Simulation summary

[PBEsol] wurtzite indium antimonide: shear modulus (VRH average) = 20.06 GPa, Hill-averaged Young's modulus = 52.05 GPa, relative energy vs. the sphalerite-type polymorph = 9.72 meV atom⁻¹, ν_H = 0.297, calculated Vickers hardness (empirical relation) = 3.029 GPa, polycrystalline P-wave velocity = 3.503 km s⁻¹; vs observed: InSb (F-43m): longitudinal speed of sound 3.4 km/s; InSb (sphalerite, F-43m): Poisson's ratio 0.27, Knoop hardness 2.2 GPa (25 g load); InSb (zincblende, F-43m): shear modulus 24.2 GPa (isotropic polycrystal average), Young's modulus 61.9 GPa (isotropic polycrystal average)
[WC] Hf3 S4 Se2, two-dimensional crystal, +1.5% biaxial strain in its plane: calculated E_g = 1.1 eV
[LDA] S5 Ta1 V1 (space group Pm, no. 6), at 5 GPa: unit cell dimension a = 4.500 Å, unit-cell parameter b = 3.738 Å, unit-cell parameter c = 7.274 Å, crystal density = 5.329 g/cm^3, avg. NN distance r_NN = 2.270 Å, shortest S–neighbor distance in the first coordination shell = 2.212 Å
[MACE-MPA-0 (machine-learned potential)] magnesium tin nitride (MgSnN₂) (space group I4̄2d, no. 122): C44 = 86.84 GPa, ν_H = 0.321, polycrystalline P-wave velocity = 6.639 km s⁻¹, transverse sound velocity v_t of the polycrystalline aggregate = 3.408 km s⁻¹, elastic-constant Debye temperature T_D = 467.0 K
[PBEsol] Ir1 Ni3 Si4 (space group Pm, no. 6): volume per atom = 12 Å^3/atom
[PBEsol] MoSe2, sheet, -0.5% uniaxial strain along a shortest lattice vector: electron affinity (EA) = 3.7 eV
[optB88-vdW] Al6 Cu1 Ir1 (space group P6̄m2, no. 187), at 1.5 GPa: volume per atom = 16 Å^3/atom
[PET-OMAD-S (machine-learned potential)] NiAs-type SnCu, +1.5% uniaxial strain along [0001]: volume per atom = 18 Å^3/atom; vs observed: unstrained SnCu (P63/mmc): volume 19.33 Å³/atom (diffraction)
[PBEsol] Ge1 Pt6 Si2 (space group P6̄, no. 174), -1% uniaxial strain along [0001]: average DOS within approximately ±0.2 eV of the Fermi level = 0.199 states/eV per atom, strain energy E_s = 0.428 meV atom⁻¹, axial stress under uniaxial loading (tensile positive) = -0.826 GPa
[PBE] Ba1 Ca1 Mg1 O6 Te1 (space group F4̄3m, no. 216): electron band mass = 0.35 m0
[PBE] Hg2 Se1 Sn2 Te3 (space group P4/mmm, no. 123): formation energy per atom = -0.2 eV atom⁻¹
[r2SCAN] tetragonal BaFe2As2 (space group I4/mmm) (remark: doubtful): average DOS within approximately ±0.2 eV of the Fermi level = 0.610 states/eV per atom